- Sc8CuRuRh2 (I4/mmm): r²SCAN volume per atom 19.9 Å³/atom
- zinc blende gallium(III) antimonide: MACE-MPA-0 (machine-learned potential) volume per atom 29.8 Å³/atom
- Zn3S2Te (P3m1): r²SCAN volume per atom 22.4 Å³/atom
- BaInZn2Ge (Imm2): GGA-PBEsol volume per atom 22.7 Å³/atom
- BaCuAlSi2 (I-4m2): r2SCAN+SOC volume per atom 19.8 Å³/atom
- Rh5Cd (P4/mmm): GGA-PBEsol volume per atom 14.3 Å³/atom
- HfSeH2 (R-3m): rVV10 volume per atom 13.1 Å³/atom
- Pt3Ni2Au (P4/mmm): EAM (force field) volume per atom 13.8 Å³/atom
- 1T-PtSe2 (P-3m1): rVV10 volume per atom 21.8 Å³/atom [observed: volume = 20.18 Å³/atom (diffraction)]
- VMnGa2 (F-43m): HSE (remark: doubtful: a missing or small moment may come from starting with too little spin, or none) volume per atom 12.6 Å³/atom
- ScBiAs2Se4Te2 (Cm): rVV10 volume per atom 28.0 Å³/atom
- YMnRuSi2 (I-4m2): MACE-MPA-0 (machine-learned potential) volume per atom 16.4 Å³/atom